{"compound": "Al2GaSb2As", "space_group": "P3m1", "method": "GGA-PBEsol", "volume [Å³ per atom]": 27.0}
{"compound": "Ag2PbGeO4", "space_group": "P-3m1", "system": "at 2 GPa", "method": "r²SCAN", "volume [Å³ per atom]": 14.9}
{"compound": "SiO₂", "space_group": "I4₁/amd", "method": "LAK", "volume [Å³ per atom]": 8.6, "experimental value": "SiO2 (P3121): volume = 12.58 Å³/atom (diffraction)"}
{"compound": "TaRu3", "space_group": "Pm-3m", "method": "GGA-PBE", "volume [Å³ per atom]": 14.8}
{"compound": "AgGaSeTe", "space_group": "P-6m2", "method": "PBE+D3(BJ)", "volume [Å³ per atom]": 27.8}
{"compound": "BaAgBi", "space_group": "P6₃/mmc", "system": "pressurized to 0.5 GPa", "method": "optB88-vdW", "volume [Å³ per atom]": 33.8, "experimental value": "BaAgBi (P63/mmc) at ambient pressure: volume = 32.39 Å³/atom (diffraction)"}
{"compound": "KScTi2O6", "space_group": "Amm2", "method": "MACE-MPA-0 (machine-learned potential)", "volume [Å³ per atom]": 12.3}
{"compound": "PbSiGe₂", "space_group": "R3m", "method": "GGA-PBE", "volume [Å³ per atom]": 27.5}